DFT results

## TaIrSi (tantalum iridium silicide) [Pnma], (001) face, t_film = 10.9 Å
r2SCAN+D3(BJ) results
specific surface energy: 3.57 J/m²

## Cd4S3Se [Pm], neutral S monovacancy (VS) (site 3 of 3), supercell size: 32 atoms, reference: pure elements
MACE-MPA-0 (machine-learned potential) results
formation energy: 2.72 eV

## HfS3SeSn [P-1], P atom occupying a Se lattice site (PSe), 1 of 4 replaced
HSE06+D3(BJ) results
remark: doubtful: it includes the strain energy of another functional's geometry
substitution energy E_sub: 2.63 eV

## intermetallic MgSc5Ni4 [P4/mmm], (110) face, t_film = 6.7 Å
GGA-PBEsol results
electron work function: 3.56 eV

## Ti3TaIn2C2 (titanium tantalum indium carbide) [P3m1], (11-20) face, t_film = 6.2 Å
r²SCAN results
N(E) within ~0.2 eV of EF: 0.615 states/eV per atom

## triclinic NbS3, Bi atom occupying a Nb lattice site (BiNb) (site 1 of 2), 1 of 8 replaced
HSEsol results
theoretical largest energy gap near the Fermi level: 0.953 eV
theoretical ε(lowest unoccupied) − ε(highest occupied): 0.953 eV
expt.: undoped NbS3 (P-1): band gap 1.0 eV (photoconduction edge)

## intermetallic PtPb2 [I4/mcm], (100) face, t_film = 13.9 Å
HISS+SOC results
theoretical energy gap: 0.00 eV

## BrF4Li [I-4], S atom occupying a Br lattice site (SBr), dopant: S, 12.5%
HSE results
unit cell dimension a: 6.544 angstrom
unit-cell parameter c: 4.590 angstrom
average distance from the dopant site to its 4 nearest neighbors: 1.757 angstrom
change in cell volume per atom: -0.888 %

## intermetallic CuIn3 [P21/m], (110) face, t_film = 3.5 Å
optPBE-vdW results
electron work function: 4.14 eV

## Cl2F2La2Se [R-3m], isolated sheet, 1-layer
HISS results
CBM effective mass: 0.47 m₀

## intermetallic YbPb3 [Pm-3m], (111) face, t_film = 8.3 Å
BLYP results
remark: doubtful
N(E) within ~0.2 eV of EF: 0.683 states/eV per atom

## intermetallic VRu3 [Pm-3m]
r²SCAN results
unit cell dimension a: 3.775 angstrom
volumetric mass density: 10.93 g/cm³
mean distance to the closest neighbouring atom: 2.669 angstrom
minimum atomic pair distance r_min: 2.669 angstrom

## TiS (titanium sulfide) [P-6m2], P atom occupying a S lattice site (PS), 1 of 27 replaced
GGA-PBEsol results
N(E) within ~0.4 eV of EF: 0.390 states/eV per atom

## In6GaSn2 [C2/m], (001) surface, 10.1 Å film
GGA-PBEsol results
N(E) within ~0.2 eV of EF: 0.394 states/eV per atom

## MoO3-II [P21/m], Bi substituting for Mo, 25% Bi
DFT-LDA results
remark: doubtful: differences from other cells or methods may come from unequal k-meshes, smearings or other settings
largest on-site spin moment: 0.470 μB

## AsSe3Y4 [Pm-3m], neutral As monovacancy (VAs), 32-atom supercell
GGA-PBEsol results
N(E) within ~0.4 eV of EF: 0.477 states/eV per atom

## Ti2NbB4 (titanium niobium boride) [Immm], (010) face, t_film = 8.1 Å
GGA-PBEsol results
electron work function: 4.46 eV

## C2SiTi3 MAX phase, Hf atom occupying a Ti lattice site (HfTi) (3-fold site), 1 of 24 replaced
r2SCAN+SOC results
remark: doubtful: it includes the strain energy of another functional's geometry
substitution energy E_sub: 0.22 eV

## permingeatite (Cu3SbSe4), Hf atom occupying a Sb lattice site (HfSb), 1 of 4 replaced
DFT-LDA results
remark: doubtful: it includes the strain energy of another functional's geometry
substitution energy E_sub: -2.36 eV

## Ag2BaGeS4 [I222], (100) face, t_film = 10.0 Å
PBEsol+D3(BJ) results
remark: doubtful: a label or description may not fit the structure that was computed
valence band maximum below the vacuum level: 5.23 eV

## Nb2C (niobium carbide), film, in (010) orientation,, thickness t ≈ 8 Å
N12 results
N(E) within ~0.2 eV of EF: 0.719 states/eV per atom

## Ba2CaTaO6 (barium calcium tantalum oxide) [C2/m], neutral native Ba interstitial (Ba_i), supercell size: 30 atoms, reference: pure elements
r2SCAN+SOC results
remark: doubtful: it includes the strain energy of another functional's geometry
formation energy: 0.80 eV

## CrAu3 [I4/mmm], neutral Au vacancy (site 2 of 2), 32-atom cell
r2SCAN+rVV10 results
N(E) within ~0.4 eV of EF: 0.288 states/eV per atom
net spin magnetisation per cell: 0.000 μB
largest on-site spin moment: 3.929 μB

## Ba2MgF6 (barium magnesium fluoride) [P-3m1], (10-10) face, t_film = 5.0 Å
GGA-PBEsol results
CBM depth below vacuum: 0.74 eV

## TaNbN (tantalum niobium nitride) [Cm]
GGA-PBEsol results
volume per atom: 13.1 Å^3/atom

## Pt2Sn3 [R-3c]
DFT-LDA results
remark: doubtful
N(E) within ~0.2 eV of EF: 0.365 states/eV per atom

## SrAgCrTe3 [P21/m], (001) surface, 9.4 Å film
optB88-vdW results
largest on-site spin moment: 3.627 μB

## intermetallic ScZr2Au6 [C2/m]
HSE results
N(E) within ~0.4 eV of EF: 0.314 states/eV per atom

## CsBr2 (cesium bromide) [I4/mmm]
DFT-LDA results
theoretical energy gap: 2.33 eV

## intermetallic PtAg2 [P-3m1], (10-11) face, t_film = 11.4 Å
MGGAC results
N(E) within ~0.2 eV of EF: 0.362 states/eV per atom

## CaI2 (calcium iodide) [R-3m], isolated sheet, 2-layer
HSE06+D3 results
CBM depth below vacuum: 2.45 eV

## intermetallic Cu3Sn2Bi [P63/mmc], (10-10) face, t_film = 10.9 Å
r2SCAN+SOC results
electron work function: 4.38 eV